Simulation summary

Task: estimate the HSEsol result for hexagonal HgKP (#194).
Answer: density 5.56 g/cm^3

Q: What does DFT-r2SCAN give for orthorhombic Fe2YSiC (#63)?
A: The volume per atom is 13.6 Å³ per atom.

Task: estimate the DFT-r2SCAN result for NaGaSn2S6 (I-42d).
Answer: magnetization M 0.00 μB/atom

Task: estimate the DFT-r2SCAN result for monoclinic Mn2MgLiS4 (#7).
Answer: enthalpy of formation -1.19 eV per atom

Q: What does DFT-r2SCAN give for hexagonal Mo3CsSe3 (#176)?
A: The volume per atom is 26.4 Å³ per atom.

Task: estimate the r2SCAN linear response, mean field result for tetragonal Co2K3F7 (#139).
Answer: molecular-field Néel point from a linear-response calculation 235 K

Q: What does r2SCAN+rVV10 give for monoclinic BiEuO4 (#13)?
A: The density is 8.72 g/cm^3, the energy relative to competing phases is 12 meV per atom and the atomization energy per atom is 4.71 eV per atom.

Task: estimate the DFT-r2SCAN result for orthorhombic TaLi2KO4 (#40).
Answer: r2SCAN-calculated ε_inf 2.76

Q: What does DFT-PBE give for orthorhombic ZrLiSi (#62)?
A: The magnetization M is 0.00 μB/atom.

Q: What does r2SCAN+rVV10 give for CuAlBr4 (P-42c)?
A: The volume per atom is 27.8 Å³ per atom.
As measured, CuAlBr4 (P-42c) has a volume of 29.04 Å³/atom (293 K, diffraction).

Task: estimate the DFT-r2SCAN result for orthorhombic Cu3N2I3 (#51).
Answer: gravimetric O2 uptake in the first step 1.6 %

Q: What does DFT-r2SCAN give for rhombohedral Y3PS3 (#161)?
A: The shear modulus μ is 40 GPa and the tensile modulus is 102 GPa.